Relaxed structures from a DFT study of Re on As's site in As2Se3 (C2/m)

They can include metastable forms and reference structures, such as a clean host or a free molecule. Learned potentials proposed many of the starting structures, and made any amorphous part.

A periodic cell (As19ReSe30, atomic moments summing to 1.7 μB), relaxed in r2SCAN+rVV10 with forces of up to 0.11 eV/Å left:
50
Lattice="-0.8078 0 9.4708 6.8407 -9.333 0.0162 6.8407 9.333 0.0162" pbc="T T T"
Se 5.022 -1.767 0.193
Se 5.03 1.765 0.186
Se 5.014 -5.59 0.348
Se 5.018 5.59 0.342
Se 11.826 0 0.384
As 9.526 -3.723 1.308
As 2.752 -1.843 1.345
As 2.759 1.841 1.338
As 9.521 3.721 1.317
As 9.524 0.003 1.353
Se 7.129 -7.483 2.745
Se 7.02 -3.782 2.687
Se 6.962 -0.005 2.675
Se 7.015 3.781 2.683
Se 7.122 7.488 2.749
Se 10.186 -1.861 3.235
Se 10.172 1.856 3.235
Se 3.474 -3.764 3.29
Se 3.513 -0.004 3.251
Se 3.475 3.755 3.286
As 7.91 -1.883 4.029
As 7.891 1.877 4.029
As 8.052 -5.614 4.113
As 1.269 0.001 4.101
As 8.05 5.609 4.109
As 4.888 -1.977 5.304
As 4.907 1.984 5.284
As 4.805 -5.637 5.393
As 4.807 5.643 5.388
As 11.631 0.002 5.451
Se 9.429 -3.711 6.338
Se 9.427 3.708 6.341
Se 2.68 -1.771 6.371
Se 9.398 0 6.378
Se 2.698 1.763 6.369
Se 5.831 -3.782 6.723
Se 5.837 3.785 6.715
Se 5.783 -7.495 6.785
Se 5.617 0.005 6.753
Se 5.783 7.497 6.782
Re 3.422 0 8.016
As 3.379 -3.772 8.208
As 10.164 -1.845 8.192
As 10.166 1.849 8.191
As 3.386 3.769 8.194
Se 7.898 -5.652 9.199
Se 7.85 -1.898 9.188
Se 1.206 -0.006 9.188
Se 7.85 1.893 9.19
Se 7.891 5.645 9.205

A periodic cell (As19ReSe30, charge -2), relaxed in r2SCAN+rVV10 with forces of up to 0.45 eV/Å left:
50
Lattice="-0.8078 0 9.4708 6.8407 -9.333 0.0162 6.8407 9.333 0.0162" pbc="T T T"
Se 5.054 -1.867 0.09
Se 5.106 1.634 0.068
Se 4.971 5.612 0.339
Se 5.012 -5.669 0.37
Se 11.763 -0.053 0.371
As 2.801 -1.919 1.212
As 2.88 1.692 1.177
As 9.535 -3.809 1.306
As 9.438 -0.014 1.346
As 9.54 3.75 1.423
Se 7.16 -7.518 2.69
Se 7.06 3.788 2.678
Se 7.023 -3.84 2.757
Se 6.987 -0.038 2.757
Se 7.097 7.477 2.772
Se 3.51 -3.765 3.199
Se 10.168 -1.905 3.214
Se 3.533 -0.059 3.224
Se 3.517 3.712 3.171
Se 10.188 1.821 3.259
As 7.903 1.876 4.046
As 8.109 -5.712 4.054
As 7.941 -1.951 4.102
As 1.291 -0.024 4.06
As 8.115 5.661 4.077
As 5.174 2.116 5.327
As 4.703 5.734 5.312
As 11.565 0.029 5.417
As 4.852 -5.581 5.465
As 4.583 -1.449 5.934
Se 9.335 -3.796 6.326
Se 9.334 -0.01 6.323
Se 2.884 1.747 6.29
Se 9.405 3.676 6.31
Se 2.258 -1.992 6.498
Se 5.887 4.018 6.651
Se 5.763 -7.546 6.779
Se 5.671 7.51 6.755
Se 5.731 -3.864 6.887
Se 6.019 0.53 6.96
Re 3.648 -0.158 7.721
As 3.349 -3.883 8.142
As 3.384 3.684 8.1
As 10.076 -1.867 8.189
As 10.136 1.851 8.253
Se 1.374 -0.085 8.989
Se 7.958 -5.731 9.098
Se 7.777 -1.906 9.2
Se 7.835 1.896 9.253
Se 7.834 5.547 9.251

A periodic cell (As19ReSe30, charge -1, atomic moments summing to 0.9 μB), relaxed in r2SCAN+rVV10 with forces of up to 0.23 eV/Å left:
50
Lattice="-0.8078 0 9.4708 6.8407 -9.333 0.0162 6.8407 9.333 0.0162" pbc="T T T"
Se 5.061 -1.883 0.146
Se 5.103 1.639 0.079
Se 5.008 -5.633 0.342
Se 11.784 -0.045 0.343
Se 5.003 5.593 0.313
As 2.872 1.708 1.197
As 9.549 -3.804 1.295
As 2.792 -1.886 1.268
As 9.456 -0.02 1.323
As 9.519 3.748 1.415
Se 7.146 -7.53 2.668
Se 7.026 -3.829 2.702
Se 6.983 -0.046 2.709
Se 7.043 3.773 2.669
Se 7.102 7.493 2.754
Se 3.484 -3.755 3.206
Se 10.187 -1.906 3.211
Se 3.524 -0.061 3.212
Se 3.501 3.714 3.179
Se 10.198 1.819 3.256
As 8.091 -5.688 4.035
As 7.922 1.851 4.025
As 7.949 -1.946 4.062
As 1.28 -0.007 4.054
As 8.091 5.638 4.08
As 4.726 5.715 5.314
As 11.585 0.039 5.412
As 5.157 2.092 5.354
As 4.839 -5.56 5.466
As 4.587 -1.506 5.935
Se 9.356 -3.786 6.322
Se 9.353 -0.011 6.321
Se 2.897 1.707 6.299
Se 9.407 3.685 6.314
Se 2.246 -1.942 6.51
Se 5.884 3.995 6.684
Se 5.687 7.513 6.746
Se 5.764 -7.522 6.785
Se 5.715 -3.811 6.904
Se 6.011 0.48 6.961
Re 3.642 -0.214 7.797
As 3.397 3.713 8.119
As 3.319 -3.875 8.182
As 10.099 -1.865 8.159
As 10.136 1.837 8.231
Se 1.36 -0.07 9.016
Se 7.953 -5.718 9.118
Se 7.798 -1.908 9.187
Se 7.822 1.878 9.236
Se 7.821 5.546 9.276

A periodic cell (As19ReSe30, charge +1, atomic moments summing to 2.5 μB), relaxed in r2SCAN+rVV10 with forces of up to 0.18 eV/Å left:
50
Lattice="-0.8078 0 9.4708 6.8407 -9.333 0.0162 6.8407 9.333 0.0162" pbc="T T T"
Se 5.036 -1.773 0.195
Se 5.037 1.772 0.193
Se 5.023 -5.614 0.337
Se 5.026 5.613 0.333
Se 11.832 0 0.363
As 9.531 -3.699 1.301
As 2.761 -1.891 1.347
As 9.531 0.002 1.346
As 2.762 1.891 1.346
As 9.528 3.7 1.302
Se 7.132 -7.476 2.721
Se 7.02 -3.768 2.686
Se 6.992 -0.001 2.687
Se 7.016 3.766 2.685
Se 7.13 7.476 2.721
Se 10.198 -1.865 3.231
Se 10.194 1.864 3.228
Se 3.459 -3.746 3.268
Se 3.491 -0.003 3.268
Se 3.463 3.741 3.271
As 7.936 -1.884 4.04
As 7.931 1.881 4.038
As 8.039 -5.611 4.102
As 1.244 -0.001 4.09
As 8.036 5.608 4.1
As 4.807 -1.95 5.306
As 4.808 1.948 5.305
As 4.83 -5.636 5.418
As 11.67 0.001 5.449
As 4.827 5.637 5.413
Se 9.437 -3.721 6.332
Se 9.433 0 6.349
Se 9.438 3.721 6.334
Se 2.637 -1.801 6.396
Se 2.639 1.799 6.395
Se 5.817 -3.751 6.725
Se 5.816 3.75 6.721
Se 5.798 -7.489 6.799
Se 5.601 -0.002 6.772
Se 5.799 7.489 6.794
Re 3.402 -0.001 8.055
As 3.387 -3.803 8.19
As 10.179 -1.839 8.18
As 10.179 1.838 8.181
As 3.39 3.801 8.187
Se 7.904 -5.635 9.206
Se 7.855 -1.887 9.182
Se 1.21 -0.001 9.204
Se 7.853 1.881 9.182
Se 7.902 5.633 9.204

A periodic cell (As19ReSe30, charge +3, atomic moments summing to 0.9 μB), relaxed in r2SCAN+rVV10 with forces of up to 0.18 eV/Å left:
50
Lattice="-0.8078 0 9.4708 6.8407 -9.333 0.0162 6.8407 9.333 0.0162" pbc="T T T"
Se 5.081 -1.775 0.149
Se 5.079 1.783 0.147
Se 4.981 -5.623 0.33
Se 4.99 5.624 0.319
Se 11.777 -0.001 0.354
As 9.493 -3.654 1.287
As 9.465 -0.001 1.315
As 9.483 3.649 1.283
As 2.792 -1.999 1.395
As 2.798 1.993 1.4
Se 7.245 -7.49 2.699
Se 6.983 -3.768 2.675
Se 6.922 -0.002 2.68
Se 6.969 3.764 2.671
Se 7.254 7.485 2.69
Se 3.416 -3.743 3.203
Se 10.158 -1.854 3.168
Se 10.155 1.863 3.158
Se 3.431 3.743 3.216
Se 3.556 -0.005 3.328
As 7.891 -1.881 4.021
As 7.885 1.879 4.014
As 8.005 -5.57 4.11
As 7.991 5.563 4.107
As 1.327 0 4.164
As 4.889 -5.628 5.441
As 4.855 -1.902 5.365
As 11.71 0.002 5.442
As 4.847 1.898 5.358
As 4.881 5.629 5.43
Se 9.448 -3.751 6.295
Se 9.44 0.007 6.291
Se 9.453 3.757 6.299
Se 2.663 -1.785 6.437
Se 2.66 1.779 6.432
Se 5.825 -7.497 6.811
Se 5.81 -3.769 6.791
Se 5.64 -0.003 6.824
Se 5.804 3.769 6.78
Se 5.822 7.498 6.804
As 3.356 -3.825 8.181
As 10.152 -1.82 8.156
Re 3.39 -0.005 8.161
As 10.151 1.812 8.159
As 3.36 3.822 8.178
Se 7.829 -1.913 9.13
Se 7.825 1.898 9.124
Se 7.881 -5.693 9.246
Se 1.272 0.001 9.228
Se 7.874 5.696 9.232

A periodic cell (As19ReSe30, atomic moments summing to 1.7 μB), relaxed in r2SCAN+rVV10:
50
Lattice="-0.8078 0 9.4708 6.8407 -9.333 0.0162 6.8407 9.333 0.0162" pbc="T T T"
Se 5.069 -1.89 0.143
Se 5.089 1.657 0.088
Se 5.001 -5.632 0.349
Se 11.812 -0.029 0.329
Se 5.013 5.582 0.303
As 2.854 1.744 1.216
As 9.544 -3.787 1.296
As 2.79 -1.9 1.291
As 9.477 -0.034 1.323
As 9.5 3.715 1.402
Se 7.141 -7.519 2.665
Se 7.037 -3.819 2.703
Se 7.008 -0.052 2.694
Se 7.033 3.749 2.669
Se 7.136 7.49 2.688
Se 3.453 -3.742 3.188
Se 10.211 -1.902 3.201
Se 3.523 -0.054 3.188
Se 3.509 3.712 3.178
Se 10.214 1.831 3.254
As 8.099 -5.678 4.038
As 1.282 -0.003 4.032
As 7.943 1.837 4.029
As 7.973 -1.94 4.062
As 8.059 5.622 4.059
As 4.75 5.706 5.317
As 11.612 0.062 5.398
As 5.123 2.046 5.433
As 4.803 -5.543 5.454
As 4.56 -1.656 5.922
Se 9.38 -3.764 6.309
Se 9.383 -0.002 6.314
Se 2.854 1.695 6.294
Se 9.391 3.7 6.303
Se 2.25 -1.941 6.505
Se 5.874 3.981 6.711
Se 5.712 7.53 6.734
Se 5.776 -7.465 6.765
Se 5.682 -3.747 6.934
Se 6.014 0.424 6.987
Re 3.618 -0.201 7.833
As 10.129 -1.855 8.141
As 3.392 3.743 8.142
As 3.27 -3.903 8.224
As 10.147 1.822 8.226
Se 1.362 -0.063 9.026
Se 7.936 -5.688 9.13
Se 7.825 -1.903 9.178
Se 7.828 1.868 9.23
Se 7.793 5.54 9.292

A periodic cell (As39ReSe60, charge +2, atomic moments summing to 1.7 μB), relaxed in r2SCAN+rVV10:
100
Lattice="-13.6814 0 -0.0324 -6.0329 9.333 -9.487 -6.0329 -9.333 -9.487" pbc="T T T"
Se -13.912 0.003 -18.637
As -16.268 0.001 -17.681
Se -18.721 -0.001 -16.275
Se -11.865 -1.849 -16.244
Se -11.866 1.854 -16.239
Se -15.475 -1.865 -15.844
Se -22.299 0 -15.799
Se -15.478 1.863 -15.843
As -10.889 -3.729 -14.888
As -17.713 -1.87 -14.914
As -10.857 0.003 -14.881
As -17.719 1.874 -14.912
As -10.889 3.739 -14.884
As -20.923 -1.939 -13.703
As -20.927 1.935 -13.713
As -14.105 -3.737 -13.59
As -14.127 -0.002 -13.583
As -14.111 3.732 -13.591
Se -16.347 -3.734 -12.695
Se -16.368 0.004 -12.672
Se -16.351 3.738 -12.689
Se -9.485 -5.58 -12.618
Se -9.486 5.589 -12.623
Se -9.396 -1.789 -12.538
Se -9.403 1.791 -12.539
Se -19.938 -3.765 -12.291
Se -19.927 3.761 -12.317
Se -13.116 -5.598 -12.22
Se -13.13 -1.855 -12.206
Se -20.102 0.003 -12.203
Se -13.131 1.856 -12.207
Se -13.121 5.595 -12.221
Re -8.665 0.001 -10.885
As -8.726 -7.493 -10.788
As -15.566 -5.602 -10.826
As -8.743 -3.817 -10.79
As -15.571 -1.868 -10.834
As -15.572 1.865 -10.834
As -8.738 3.814 -10.802
As -15.569 5.598 -10.825
As -8.727 7.488 -10.791
Se -10.929 -0.005 -9.856
Se -11.07 -7.466 -9.837
Se -17.908 -5.606 -9.817
Se -11.068 -3.728 -9.832
Se -17.927 -1.888 -9.823
Se -17.93 1.888 -9.822
Se -11.058 3.727 -9.841
Se -17.911 5.605 -9.815
Se -11.068 7.461 -9.84
Se -7.889 -1.766 -9.32
Se -7.893 1.776 -9.322
Se -14.701 -7.46 -9.202
Se -7.86 -5.591 -9.166
Se -14.703 -3.721 -9.207
Se -14.709 0.002 -9.208
Se -14.703 3.729 -9.21
Se -7.861 5.596 -9.173
Se -14.7 7.466 -9.203
As -17.028 -7.465 -8.218
As -10.216 -5.624 -8.18
As -17.034 -3.713 -8.228
As -10.204 -1.885 -8.186
As -17.041 0.004 -8.226
As -10.202 1.89 -8.191
As -17.038 3.72 -8.23
As -10.21 5.629 -8.183
As -17.028 7.473 -8.218
Se -12.661 -5.595 -6.799
Se -5.841 -3.75 -6.784
Se -12.616 -1.867 -6.816
Se -5.857 0.002 -6.804
Se -12.618 1.868 -6.821
Se -5.835 3.751 -6.78
Se -12.659 5.595 -6.801
Se -9.414 3.727 -6.357
Se -16.275 -5.611 -6.276
Se -9.425 -3.731 -6.345
Se -16.301 -1.855 -6.339
Se -9.397 -0.002 -6.346
Se -16.295 1.855 -6.342
Se -16.277 5.615 -6.275
As -11.652 -3.73 -5.408
As -4.865 -1.856 -5.433
As -11.623 0.005 -5.423
As -4.857 1.864 -5.43
As -11.643 3.735 -5.418
As -14.904 -3.703 -4.155
As -8.078 -1.868 -4.114
As -14.893 -0.001 -4.122
As -8.076 1.863 -4.112
As -14.909 3.703 -4.146
Se -10.316 -1.859 -3.2
Se -10.313 1.869 -3.199
Se -3.455 0.006 -3.138
Se -13.901 -1.858 -2.762
Se -13.905 1.856 -2.757
Se -7.085 -0.001 -2.738
As -9.53 -0.003 -1.342
Se -11.869 -0.001 -0.328

A periodic cell (As39ReSe60, charge +4), relaxed in r2SCAN+rVV10:
100
Lattice="-13.6814 0 -0.0324 -6.0329 9.333 -9.487 -6.0329 -9.333 -9.487" pbc="T T T"
Se -13.903 0.004 -18.643
As -16.254 0.004 -17.684
Se -11.869 -1.849 -16.257
Se -18.722 0.001 -16.273
Se -11.87 1.853 -16.256
Se -15.468 -1.875 -15.866
Se -15.478 1.884 -15.865
Se -22.298 0 -15.787
As -10.911 -3.733 -14.901
As -17.711 -1.848 -14.895
As -10.864 0.001 -14.878
As -17.722 1.849 -14.898
As -10.914 3.733 -14.898
As -20.965 -1.912 -13.704
As -20.975 1.921 -13.715
As -14.061 -3.738 -13.572
As -14.128 0 -13.6
As -14.062 3.736 -13.568
Se -16.348 -3.747 -12.778
Se -16.345 3.745 -12.766
Se -16.381 0 -12.722
Se -9.516 -5.573 -12.629
Se -9.52 5.575 -12.623
Se -9.426 -1.783 -12.528
Se -9.428 1.784 -12.529
Se -19.965 -3.765 -12.295
Se -19.965 3.77 -12.301
Se -13.119 -5.592 -12.186
Se -13.139 -1.843 -12.197
Se -20.137 0 -12.216
Se -13.138 1.84 -12.197
Se -13.12 5.592 -12.185
As -8.711 -7.508 -10.809
As -15.574 -5.606 -10.811
As -8.747 -3.827 -10.826
As -15.604 -1.851 -10.829
Re -8.697 0.001 -10.778
As -15.608 1.857 -10.836
As -8.749 3.824 -10.831
As -15.574 5.599 -10.81
As -8.708 7.508 -10.807
Se -11.063 -7.47 -9.862
Se -11.061 7.472 -9.86
Se -17.936 -5.614 -9.815
Se -11.087 -3.69 -9.806
Se -17.964 -1.871 -9.828
Se -10.84 0.003 -9.824
Se -17.965 1.873 -9.83
Se -11.083 3.697 -9.802
Se -17.936 5.611 -9.815
Se -7.857 -1.753 -9.353
Se -7.854 1.752 -9.358
Se -14.726 -0.002 -9.251
Se -14.707 -7.447 -9.21
Se -7.876 -5.585 -9.157
Se -14.725 -3.704 -9.228
Se -14.724 3.708 -9.226
Se -7.872 5.589 -9.161
Se -14.706 7.446 -9.207
As -17.051 -7.466 -8.212
As -10.223 -5.688 -8.214
As -17.076 -3.721 -8.238
As -17.084 0.004 -8.216
As -17.072 3.726 -8.234
As -10.217 5.694 -8.212
As -17.051 7.465 -8.211
As -10.209 -2.005 -8.12
As -10.211 2.012 -8.111
Se -12.683 -5.613 -6.754
Se -5.854 -3.739 -6.796
Se -12.464 -1.884 -6.836
Se -5.861 0.002 -6.841
Se -12.458 1.885 -6.833
Se -5.852 3.738 -6.802
Se -12.676 5.614 -6.744
Se -9.441 -3.719 -6.371
Se -16.312 -1.854 -6.351
Se -16.308 1.857 -6.352
Se -9.433 3.724 -6.366
Se -16.295 -5.602 -6.279
Se -9.326 0 -6.274
Se -16.294 5.601 -6.29
As -4.882 -1.868 -5.446
As -4.876 1.868 -5.447
As -11.646 -3.816 -5.342
As -11.499 0 -5.303
As -11.63 3.826 -5.327
As -14.937 -3.715 -4.168
As -14.909 0.005 -4.163
As -14.93 3.722 -4.17
As -8.067 -1.853 -4.108
As -8.063 1.848 -4.109
Se -10.326 -1.86 -3.22
Se -10.321 1.859 -3.219
Se -3.46 0.002 -3.144
Se -13.909 -1.856 -2.802
Se -13.909 1.863 -2.8
Se -7.08 -0.004 -2.735
As -9.545 -0.006 -1.326
Se -11.884 0.001 -0.33

A periodic cell (As39ReSe60, charge +2, atomic moments summing to 1.8 μB), relaxed in r2SCAN+rVV10:
100
Lattice="-13.6814 0 -0.0324 -6.0329 9.333 -9.487 -6.0329 -9.333 -9.487" pbc="T T T"
Se -13.904 0.002 -18.631
As -16.256 0.002 -17.678
Se -18.716 0 -16.255
Se -11.863 -1.854 -16.245
Se -11.863 1.858 -16.244
Se -15.467 -1.868 -15.831
Se -22.295 0.001 -15.791
Se -15.469 1.869 -15.83
As -10.892 -3.739 -14.888
As -17.709 -1.875 -14.897
As -10.859 0.002 -14.879
As -17.71 1.872 -14.896
As -10.895 3.742 -14.887
As -20.932 -1.941 -13.713
As -20.936 1.942 -13.712
As -14.102 -3.735 -13.599
As -14.124 0 -13.596
As -14.104 3.736 -13.601
Se -16.349 -3.736 -12.699
Se -16.37 -0.002 -12.685
Se -16.35 3.736 -12.7
Se -9.498 -5.588 -12.64
Se -9.414 1.792 -12.552
Se -9.502 5.589 -12.64
Se -9.411 -1.793 -12.549
Se -19.939 -3.767 -12.309
Se -19.939 3.77 -12.309
Se -13.115 -5.597 -12.229
Se -13.126 -1.853 -12.215
Se -20.111 -0.002 -12.213
Se -13.127 1.853 -12.214
Se -13.116 5.598 -12.231
Re -8.678 -0.001 -10.897
As -8.73 -7.497 -10.79
As -15.567 -5.606 -10.824
As -8.742 -3.821 -10.794
As -15.57 -1.866 -10.834
As -15.57 1.864 -10.835
As -8.742 3.816 -10.8
As -15.566 5.601 -10.825
As -8.728 7.493 -10.792
Se -10.931 0.003 -9.852
Se -11.067 -7.463 -9.83
Se -17.914 -5.611 -9.823
Se -11.062 -3.727 -9.831
Se -17.93 -1.874 -9.825
Se -17.929 1.879 -9.825
Se -11.059 3.728 -9.832
Se -17.914 5.611 -9.823
Se -11.066 7.465 -9.833
Se -7.894 -1.769 -9.325
Se -7.893 1.77 -9.324
Se -14.695 -7.463 -9.198
Se -7.856 -5.584 -9.158
Se -14.704 -3.724 -9.207
Se -14.704 0.001 -9.205
Se -14.702 3.726 -9.209
Se -7.856 5.585 -9.159
Se -14.694 7.464 -9.199
As -17.023 -7.468 -8.217
As -10.206 -5.624 -8.176
As -17.041 -3.713 -8.236
As -10.196 -1.882 -8.188
As -17.031 0.004 -8.213
As -10.195 1.89 -8.187
As -17.04 3.718 -8.236
As -10.206 5.629 -8.175
As -17.023 7.471 -8.215
Se -12.659 -5.595 -6.787
Se -5.838 -3.737 -6.775
Se -12.619 -1.864 -6.808
Se -5.854 0.003 -6.795
Se -12.623 1.872 -6.805
Se -5.838 3.741 -6.779
Se -12.662 5.596 -6.785
Se -16.275 -5.61 -6.269
Se -9.416 -3.732 -6.341
Se -16.289 -1.855 -6.338
Se -9.398 0.003 -6.33
Se -16.289 1.859 -6.336
Se -9.415 3.736 -6.341
Se -16.272 5.61 -6.271
As -11.649 -3.733 -5.401
As -4.856 -1.86 -5.418
As -11.631 0.004 -5.411
As -4.854 1.864 -5.418
As -11.648 3.736 -5.402
As -14.919 -3.701 -4.165
As -14.913 3.703 -4.165
As -8.081 -1.864 -4.125
As -14.899 0.003 -4.138
As -8.079 1.866 -4.124
Se -10.322 -1.863 -3.204
Se -10.32 1.865 -3.204
Se -3.459 0 -3.15
Se -13.906 -1.857 -2.773
Se -7.085 0 -2.75
Se -13.905 1.859 -2.77
As -9.529 -0.003 -1.341
Se -11.873 0 -0.33

A periodic cell (As39ReSe60, atomic moments summing to 1.8 μB), relaxed in r2SCAN+rVV10:
100
Lattice="-13.6814 0 -0.0324 -6.0329 9.333 -9.487 -6.0329 -9.333 -9.487" pbc="T T T"
Se -13.905 0.005 -18.663
As -16.239 -0.001 -17.702
Se -18.717 -0.012 -16.282
Se -11.844 -1.858 -16.231
Se -11.85 1.864 -16.233
Se -15.462 -1.871 -15.846
Se -22.279 0.009 -15.847
Se -15.485 1.851 -15.832
As -10.867 -3.745 -14.884
As -17.699 -1.884 -14.916
As -10.82 0.004 -14.855
As -17.746 1.868 -14.923
As -10.875 3.744 -14.881
As -20.82 1.961 -13.78
As -20.912 -1.927 -13.72
As -14.116 -3.737 -13.63
As -14.124 -0.001 -13.609
As -14.129 3.738 -13.642
Se -9.51 -5.608 -12.69
Se -16.351 -3.733 -12.702
Se -16.368 -0.001 -12.675
Se -16.352 3.722 -12.687
Se -9.492 5.603 -12.685
Se -9.421 -1.78 -12.625
Se -9.348 1.765 -12.629
Se -13.111 -5.598 -12.261
Se -19.933 -3.745 -12.314
Se -19.911 3.771 -12.322
Se -13.113 5.59 -12.269
Se -13.119 -1.86 -12.239
Se -20.121 0.021 -12.235
Se -13.115 1.851 -12.247
Re -8.678 0.017 -10.975
As -8.734 -7.46 -10.816
As -15.574 -5.599 -10.832
As -8.717 -3.753 -10.771
As -15.57 -1.861 -10.838
As -15.555 1.867 -10.846
As -8.697 3.746 -10.824
As -15.568 5.594 -10.837
As -8.729 7.466 -10.817
Se -17.908 -5.599 -9.854
Se -10.942 -0.028 -9.854
Se -11.042 3.706 -9.864
Se -11.065 -7.456 -9.838
Se -11.06 -3.728 -9.833
Se -17.917 -1.873 -9.841
Se -17.907 1.883 -9.841
Se -17.9 5.598 -9.844
Se -11.063 7.45 -9.848
Se -7.931 -1.767 -9.304
Se -7.883 1.763 -9.323
Se -14.699 -7.465 -9.204
Se -7.844 -5.584 -9.177
Se -14.705 -3.734 -9.205
Se -14.699 -0.009 -9.203
Se -14.693 3.731 -9.211
Se -7.848 5.588 -9.18
Se -14.694 7.465 -9.206
As -17.032 -7.468 -8.216
As -10.195 -5.599 -8.184
As -17.04 -3.721 -8.241
As -10.215 -1.854 -8.2
As -17.026 -0.003 -8.209
As -10.189 1.837 -8.236
As -17.032 3.715 -8.243
As -10.185 5.59 -8.212
As -17.025 7.475 -8.215
Se -12.645 -5.581 -6.814
Se -5.829 -3.734 -6.761
Se -12.66 -1.863 -6.764
Se -5.823 0.001 -6.756
Se -12.626 1.864 -6.81
Se -5.816 3.73 -6.761
Se -12.655 5.585 -6.792
Se -16.262 -1.865 -6.361
Se -16.249 1.859 -6.361
Se -16.266 -5.61 -6.308
Se -9.391 -3.759 -6.312
Se -9.403 -0.011 -6.346
Se -9.397 3.732 -6.344
Se -16.255 5.617 -6.298
As -11.633 -3.732 -5.405
As -4.816 -1.864 -5.391
As -11.646 0 -5.42
As -4.799 1.866 -5.385
As -11.63 3.725 -5.419
As -14.905 -3.697 -4.177
As -8.089 -1.872 -4.152
As -14.908 0.004 -4.156
As -14.928 3.718 -4.176
As -8.085 1.865 -4.146
Se -10.321 -1.867 -3.211
Se -3.469 0 -3.181
Se -10.315 1.864 -3.209
Se -13.906 -1.851 -2.785
Se -7.086 -0.003 -2.768
Se -13.913 1.863 -2.793
As -9.53 -0.001 -1.343
Se -11.871 -0.003 -0.345

A periodic cell (As39ReSe60, charge -2), relaxed in r2SCAN+rVV10:
100
Lattice="-13.6814 0 -0.0324 -6.0329 9.333 -9.487 -6.0329 -9.333 -9.487" pbc="T T T"
Se -13.909 0.011 -18.64
As -16.251 0.006 -17.67
Se -11.829 -1.867 -16.19
Se -18.712 0.001 -16.244
Se -11.843 1.909 -16.244
Se -15.497 -1.895 -15.808
Se -22.288 0.007 -15.767
Se -15.467 1.846 -15.782
As -10.818 -3.743 -14.882
As -17.722 -1.892 -14.85
As -17.727 1.88 -14.91
As -10.874 3.745 -14.905
As -10.823 -0.042 -14.812
As -14.207 -3.748 -13.654
As -14.145 0.006 -13.623
As -20.577 2.136 -13.647
As -14.094 3.737 -13.621
As -21.201 -1.394 -13.096
Se -9.526 -5.644 -12.717
Se -16.431 -3.758 -12.684
Se -16.376 0.034 -12.684
Se -9.18 1.787 -12.677
Se -16.314 3.753 -12.668
Se -9.464 5.607 -12.688
Se -9.848 -1.925 -12.524
Se -13.137 -5.584 -12.291
Se -13.081 1.847 -12.269
Se -19.818 4.015 -12.284
Se -13.076 5.602 -12.258
Se -13.216 -1.882 -12.238
Se -20.028 -3.825 -12.126
Se -19.736 0.541 -12.02
Re -8.45 -0.146 -11.237
As -8.703 -3.824 -10.861
As -15.625 -1.848 -10.87
As -8.669 3.715 -10.875
As -8.733 -7.467 -10.795
As -15.584 -5.61 -10.812
As -15.529 1.9 -10.778
As -15.545 5.613 -10.81
As -8.73 7.463 -10.776
Se -10.771 -0.054 -10.019
Se -10.971 3.676 -9.931
Se -11.071 -7.464 -9.816
Se -17.911 -5.632 -9.828
Se -11.112 -3.783 -9.766
Se -17.968 -1.83 -9.846
Se -17.844 1.959 -9.783
Se -17.853 5.618 -9.795
Se -11.046 7.456 -9.823
Se -7.857 -1.854 -9.42
Se -7.821 1.662 -9.427
Se -14.694 -7.449 -9.18
Se -7.852 -5.603 -9.178
Se -14.739 -3.712 -9.211
Se -14.697 -0.025 -9.211
Se -14.621 3.746 -9.183
Se -14.674 7.489 -9.158
Se -7.843 5.605 -9.115
As -10.079 1.729 -8.368
As -10.137 -1.899 -8.328
As -17.04 -7.454 -8.163
As -10.2 -5.57 -8.179
As -17.064 -3.71 -8.237
As -17.04 0.011 -8.217
As -10.147 5.548 -8.183
As -16.951 3.761 -8.147
As -16.986 7.481 -8.149
Se -12.629 -5.558 -6.812
Se -12.648 -1.85 -6.793
Se -5.814 0.01 -6.77
Se -12.629 1.834 -6.842
Se -5.758 3.721 -6.794
Se -5.842 -3.718 -6.749
Se -12.668 5.571 -6.738
Se -16.275 -5.565 -6.364
Se -9.361 -3.74 -6.355
Se -16.281 -1.854 -6.383
Se -9.362 -0.015 -6.356
Se -16.23 1.857 -6.342
Se -9.378 3.719 -6.342
Se -16.221 5.654 -6.302
As -11.611 0.004 -5.467
As -11.607 -3.69 -5.447
As -4.826 -1.853 -5.4
As -4.784 1.88 -5.388
As -11.632 3.673 -5.449
As -14.864 -3.577 -4.173
As -8.096 1.855 -4.155
As -8.065 -1.859 -4.133
As -14.902 0.051 -4.142
As -14.882 3.8 -4.106
Se -10.292 -1.867 -3.191
Se -3.468 -0.012 -3.183
Se -10.314 1.85 -3.195
Se -13.882 -1.783 -2.774
Se -7.058 0.006 -2.779
Se -13.917 1.856 -2.772
As -9.534 0.017 -1.308
Se -11.852 0.003 -0.332
